DFT results

Compound; Symmetry; System; expt.; Theory; Remark; Result
Pd3Ni4; Immm; -; -; MACE-MPA-0 (machine-learned potential); without LO-TO splitting; highest optical phonon frequency at Γ 222 1/cm
Sc6Zn7; R-3m; -; -; r²SCAN; -; incompressibility 79 GPa
TiMn2Al; P4/mmm; -; -; TM; doubtful; total magnetic moment per atom 0.74 μ_B/atom
BaSr2AlO4F; I4/mcm; -0.8% biaxial strain in the (110) plane; -; HSE06+BSE; -; "binding energy of the lowest zero-momentum exciton 0.716 eV; BSE refractive index at 589 nm 1.904"
MgTaCo2; Fm-3m; -; -; r²SCAN; -; mean atomic volume 13.5 A^3/atom
Ti2ZrMoSe8; C2/m; +3% (100) biaxial strain; -; rVV10; -; total magnetic moment per atom 0.17 μ_B/atom
AgBC4PN3; R3m; -1.2% uniaxial deformation along [11-20]; -; PET-OMat-S (machine-learned potential); -; mean atomic volume 20.8 A^3/atom
3R-GaSe; -; +1.6% uniaxial deformation along [1-100]; unstrained GaSe (R3m): band gap 2.0 eV; HSE06+D3; -; theoretical energy gap 1.74 eV